Within TM, the ordered Mg₀.₅Cd₀.₂₅Zn₀.₂₅Se (100) surface in I-42m (14.8 Å thick film) is found to have an ionization potential of 6.06 eV. A sheet of Bi2OS2 in C2/m (1 layer) was studied in HISS+SOC, where its mean electron mass equals 0.66 electron masses. A neutral Ru-on-W antisite in W2Ru5Ir in I4/mmm (32-atom cell) was studied in DFT (r2SCAN), where its density of states within about 0.4 eV of the Fermi level equals 0.814 states/eV per atom. Within DFT-PBEsol, a neutral Pt_Ni center (site 2 of 2) in CoPtNi₆ in P-6m2 (24-atom cell, chemical potentials of the pure elements) is found to have a defect formation energy of 0.06 eV. In the lab, CuWO4 (P-1) shows an ordered moment of 0.67 μB (for Cu). Within Hartree-Fock, triclinic CuWO4 in P-1 (remark: not the ground state) is found to have a largest spin moment on one atom of 0.950 μB. the Hg₃STe₂ (100) surface in Imm2 (4.5 Å thick film) was studied in PET-OMat-S (machine-learned potential), where its surface energy equals 0.07 J/m². Within DFT-PBEsol, Hf substituting for Bi (site 2 of 2) in BiTaO4 in P-1 (1 in 4) (remark: doubtful: the cell isn't fully relaxed) is found to have a net spin moment of the cell of 0.130 μB and a largest spin moment on one atom of 0.017 μB. Within PBEsol+DMFT, a Se_O center in kusachiite (Bi₂CuO₄) (substituted fraction x = 1/16) (remark: not the ground state) is found to have a largest lasting moment of a d shell in the paramagnet of 0.794 μB and a largest instantaneous moment of a d shell of 0.939 μB.